Simulation summary

At the r²SCAN level, rock-salt germanium(II) sulfide [Fm-3m, #225] shows a lattice constant a of 5.390 Å, a density of 4.442 g/cm³, a mean distance to the nearest neighbour of 2.695 Å and a shortest distance from Ge to another atom of 2.695 Å. Experiment gives GeS (amorphous) a density of 3.31 g/cm³ (red-brown form, specific gravity).
At the PBEsol level, InAlN2 [P3m1] shows a lattice constant a of 3.315 Å, a lattice constant c of 10.85 Å, a density of 5.460 g/cm³ and a mean distance to the nearest neighbour of 1.972 Å.
At the rev-vdW-DF2 level, trigonal TaSnPtS$_{6}$ [P3m1, #156] shows a lattice constant a of 3.537 Å, a lattice constant c of 16.94 Å, a density of 6.217 g/cm³, a mean distance to the nearest neighbour of 2.486 Å, a shortest distance from Sn to its first shell of neighbours of 2.555 Å and a longest distance from Sn to its first shell of neighbours of 2.556 Å.
At the PBE level, sinoite (disilicon dinitride oxide) (ε_[100] = +1%, uniaxial) shows a lattice constant a of 9.056 Å, a lattice constant b of 5.529 Å, a lattice constant c of 4.889 Å, a density of 2.718 g/cm³, a mean distance to the nearest neighbour of 1.680 Å and a shortest distance from O to its first shell of neighbours of 1.644 Å. When Si2N2O (Cmc21) is measured, a = 8.872, b = 5.492, c = 4.849 Å (diffraction, on the paper's own axes). When unstrained Si2N2O (sinoite, Cmc21) is measured, the density is 2.84 g/cm³ (calculated from X-ray cell).
At the PBE level, a 2D sheet of TiSnSe$_{4}$ shows a lattice constant a of 3.649 Å, a lattice constant b of 6.622 Å, a mean distance to the nearest neighbour of 2.615 Å, a height between the outermost atoms of 3.156 Å, a shortest distance from Ti to its first shell of neighbours of 2.594 Å and a longest distance from Ti to its first shell of neighbours of 2.596 Å.
At the LDA level, monoclinic indium pyrosilicate [C2/m, #12] ((100) plane strained biaxially by +1.5%) shows a lattice constant a of 6.489 Å, a lattice constant b of 8.688 Å, a lattice constant c of 4.775 Å, a density of 5.040 g/cm³, a mean distance to the nearest neighbour of 1.722 Å and a shortest distance from In to its first shell of neighbours of 2.106 Å. In the lab, In2Si2O7 (C2/m) shows a = 6.626, b = 8.604, c = 4.707 Å (single crystal, 300 K, single-crystal X-ray diffraction, on the paper's own axes). In the lab, unstrained In2Si2O7 (C2/m) shows a density of 5112 kg/m³.
At the PBEsol level, rhombohedral Li$_{8}$HfO$_{6}$ [R-3, #148] shows a lattice constant a of 5.441 Å, a lattice constant c of 15.33 Å, a density of 4.181 g/cm³, a mean distance to the nearest neighbour of 1.926 Å, a shortest distance from Li to its first shell of neighbours of 1.878 Å and a longest distance from Li to its first shell of neighbours of 2.611 Å.
According to r²SCAN, rhombohedral ordered In$_{0.75}$Ga$_{0.25}$As [R3m, #160] has a lattice constant a of 4.244 Å, a lattice constant c of 41.65 Å, a density of 5.473 g/cm³, a mean distance to the nearest neighbour of 2.570 Å, a shortest distance from Ga to its first shell of neighbours of 2.454 Å and a longest distance from Ga to its first shell of neighbours of 2.558 Å.
At the rev-vdW-DF2 level, Ge2TeSe [Pmc21] shows a lattice constant a of 4.062 Å, a lattice constant b of 4.458 Å, a lattice constant c of 11.43 Å, a density of 5.644 g/cm³ and a mean distance to the nearest neighbour of 2.638 Å.
At the r²SCAN level, α-trizinc divanadate ((100) plane strained biaxially by +2.4%) shows a lattice constant a of 5.926 Å, a lattice constant b of 11.84 Å, a lattice constant c of 8.457 Å, a density of 4.768 g/cm³, a mean distance to the nearest neighbour of 1.805 Å and a shortest distance from O to its first shell of neighbours of 1.705 Å. Experimentally, Zn3V2O8 (Cmce) has a = 6.088, b = 11.489, c = 8.28 Å (single crystal, single-crystal X-ray diffraction, on the paper's own axes). Experimentally, unstrained Zn3V2O8 (Cmce) has a density of 5000 kg/m³.
According to PBEsol, orthorhombic lead(II) zirconate [Pnma, #62] (ε_[010] = +3%, uniaxial) has a lattice constant a of 5.787 Å, a lattice constant b of 8.471 Å, a lattice constant c of 5.746 Å, a density of 8.169 g/cm³, a mean distance to the nearest neighbour of 2.186 Å and a shortest distance from Zr to its first shell of neighbours of 2.089 Å. Experimentally, unstrained PbZrO3 (Pbam) has a density of 8.3 g/cm³.
At the PBE level, tetragonal AgIn$_{2}$S$_{4}$ [I4/mmm, #139] shows a lattice constant a of 4.956 Å, a lattice constant c of 13.42 Å, a density of 4.692 g/cm³ and a mean distance to the nearest neighbour of 2.412 Å.
According to r²SCAN, YTaAg3Ga3 [P-4m2] (+0.5% biaxial strain in the (110) plane) has a lattice constant a of 4.339 Å, a lattice constant c of 7.859 Å, a density of 9.007 g/cm³, a mean distance to the nearest neighbour of 2.845 Å, a shortest distance from Y to its first shell of neighbours of 3.006 Å and a longest distance from Y to its first shell of neighbours of 3.106 Å.
At the PBE level, B1 lead monoselenide shows a lattice constant a of 6.209 Å, a density of 7.942 g/cm³ and a mean distance to the nearest neighbour of 3.104 Å. As measured, PbSe (Fm-3m) has a = 6.124 Å (halite, 298 K) and a density of 8.275 g/cm³ (clausthalite, calculated from X-ray cell).
At the PBE level, triclinic Hf$_{3}$WO$_{8}$ [P1, #1] shows a lattice constant a of 5.111 Å, a lattice constant b of 5.164 Å, a lattice constant c of 5.330 Å, a density of 10.18 g/cm³ and a mean distance to the nearest neighbour of 2.070 Å.
According to PBE, rock-salt lanthanum monosulphide [Fm-3m, #225] has a lattice constant a of 5.882 Å, a density of 5.580 g/cm³, a mean distance to the nearest neighbour of 2.941 Å, a shortest distance from S to its first shell of neighbours of 2.941 Å and a longest distance from S to its first shell of neighbours of 2.941 Å. Experiment gives it a = 5.855 Å and a density of 5.75 g/cm³ (cubic).